| Formula | Space group | Theory | Atomic volume [Å³/atom] | experiment |
|---|---|---|---|---|
| Nb4N5 | #87 | DFT-PBEsol | 11.0 | volume = 11.28 Å³/atom (diffraction) |
| LuAu4 | #87 | PET-OMat-S (machine-learned potential) | 18.9 | - |
| Mg2NbIr | F-43m | PET-OMat-S (machine-learned potential) | 16.7 | - |
| PdCuIn4 | P4/mmm | DFT (r2SCAN) | 21.3 | - |
| Cd2SSe | P3m1 | DFT (r2SCAN) | 27.2 | - |
| V5S4 | #87 | PET-MAD-S 1.6 (machine-learned potential) | 14.0 | volume = 14.47 Å³/atom (diffraction) |
| CsBrF | #139 | r2SCAN+D4 | 30.5 | - |
| LiScTe2 | Pnnm | PET-OMAD-S (machine-learned potential) | 24.7 | - |
| In2GeSTe2 | #156 | DFT-PBEsol | 25.6 | - |
| V4W5 | #12 | MACE-MPA-0 (machine-learned potential) | 15.0 | - |
| Sr2CdO3 | Immm | hybrid DFT (HSE06) | 15.6 | - |
| Ir3RuO8 | #148 | MACE-MPA-0 (machine-learned potential) | 10.1 | - |
| Hg3ZnSe2Te2 | R3m | DFT (r2SCAN) | 30.8 | - |
| RuAsSe | #4 | r2SCAN+rVV10 | 17.6 | - |
| FePt2Ni6 | #12 | EAM (force field) | 11.5 | - |
| Ti4GaC2As | #187 | DFT (r2SCAN) | 13.5 | - |
| Y3Cu3AlIn2 | #38 | DFT (r2SCAN) | 20.3 | - |
| CeY3Ag8In4 | #221 | PET-OMat-S (machine-learned potential) | 21.8 | - |
| Rb5TlCl2Br4 | #8 | DFT (r2SCAN) | 39.0 | - |
| K2LiSb | #63 | PET-MAD-S 1.6 (machine-learned potential) | 35.7 | - |
| SrLa2Mg3Pd6Hg3 | #22 | SevenNet-0 (machine-learned potential) | 22.1 | - |
| Ni2AuAg3Pd6In3 | #8 | MACE-MPA-0 (machine-learned potential) | 17.0 | - |
| Pd5PtCu4 | #10 | PET-OMat-S (machine-learned potential) | 14.1 | - |
| MgLaYAg | #99 | DFT (r2SCAN) | 27.4 | - |